Calculated properties

Crystal & Symmetry & Method & Remark & Calculated band gap [eV] & observed \\
\hline
Ge4Sb2Te7 & R-3m & r²SCAN+D4 & - & 0.32 & - \\
monoclinic monocalcium aluminate (CaAl$_{2}$O$_{4}$) & P2$_{1}$/m & HSE & - & 6.91 & - \\
tetragonal Cu1 In3 P2 Se2 & P$\bar{4}$m2 & HSE & - & 0.90 & - \\
tetragonal Al2 S2 Se1 & I4$_{1}$md & DD-RSH-CAM with spin-orbit coupling & - & 4.61 & - \\
orthorhombic Pd7 Se4 & P2$_{1}$2$_{1}$2 & r²SCAN+rVV10 & - & 0.00 & - \\
CsTaN2 & I-42d & HSE & - & 3.20 & CsTaN2 (Fd-3m): band gap 2.2 eV (powder, diffuse reflectance) \\
rhombohedral Ge1 In1 Te1 & R$\bar{3}$m & HSE & - & 0.00 & - \\
trigonal I1 Nd1 Pt1 & P$\bar{3}$m1 & r²SCAN+rVV10 & 4f levels left out & 1.07 & - \\
monoclinic S1 Se3 Zr2 & Pm & HSE & - & 1.07 & - \\
post-perovskite CaPtO$_{3}$ & - & HSE & - & 3.10 & - \\
orthorhombic zinc tin nitride & Pna2$_{1}$ & HSE & - & 1.33 & - \\
tetragonal Ba1 Bi2 O1 Sc2 & P4/mmm & r²SCAN+rVV10 & - & 0.00 & - \\
trigonal Li1 S1 Sc1 Se1 & P3m1 & DD-r²SCANH with spin-orbit coupling & - & 2.98 & - \\
tetragonal Bi1 Ga1 Ge2 & I$\bar{4}$2d & r²SCAN+rVV10 & - & 0.00 & - \\
monoclinic Ba1 O10 W3 & P2$_{1}$/c & r²SCANh & - & 4.10 & - \\
Li4AlCr3O8 & P2/m & r²SCAN+U & - & 3.64 & - \\
triclinic Bi2 O5 S1 & P1 & r²SCANh & - & 3.21 & - \\
cubic Ac1 Hg2 In1 & Fm$\bar{3}$m & r²SCAN+rVV10 & - & 0.00 & - \\
ordoñezite (zinc antimonate) & - & DD-RSH-CAM with spin-orbit coupling & - & 4.22 & band gap 3.35 eV (powder, UV-vis diffuse reflectance) \\
orthorhombic Au1 Cs2 Hg1 & Amm2 & r²SCAN & - & 0.00 & - \\
orthorhombic In1 S3 Sm1 & Pnma & HSE & 4f levels left out & 1.66 & - \\
tetragonal Al1 In1 Te2 & I4/mcm & HSE & - & 0.27 & - \\
monoclinic Cd1 Ga4 O7 & C2/c & HSE & - & 3.78 & - \\
chalcopyrite BeSiAs$_{2}$ & - & DD-r²SCANH with spin-orbit coupling & - & 1.67 & - \\
orthorhombic Ba1 O6 W2 & Cmcm & r²SCANh & - & 0.00 & - \\
RbSO2F & P21/m & HSE & - & 5.52 & - \\
titanite-type CaAlTaO$_{5}$ & - & G0W0 with spin-orbit coupling & - & 6.36 & - \\
La2GaN3 & C2/c & HSE & - & 2.62 & - \\
triclinic In2 O9 Sc4 & P$\bar{1}$ & HSE & - & 5.10 & - \\
orthorhombic Cu1 In3 P2 S2 & Fmm2 & HSE & - & 0.97 & - \\
monoclinic rubidium ozonide (RbO$_{3}$) & P2$_{1}$ & r²SCAN+rVV10 & - & 1.68 & - \\
tetragonal P1 W3 & I$\bar{4}$2m & GGA-PBEsol & - & 0.00 & P1 W3 (I-4): band gap 0 eV (a metal, no gap) \\